GAM predicts that the (110) facet of CoPt8 [I4/mmm] (5.8 Å thin film) has a theoretical electronic band gap of 0.00 eV.

LDA gives the (010) facet of KCN [Cc] (4.4 Å thin film) a theoretical electronic band gap of 5.44 eV.

HSE06 predicts that the (100) facet of Ba2ZnAsSb [P21/m] (14.9 Å thin film) has a theoretical electronic band gap of 0.99 eV.

GGA-PBEsol predicts that the (100) surface of YbVO4 [I41/amd] (3.5 Å film) (remark: 4f levels left out) has a theoretical electronic band gap of 3.22 eV. In the lab, YbVO4 (I41/amd) shows an optical gap of 3.79 eV (at an unstated temperature, by optical absorption, on a single crystal).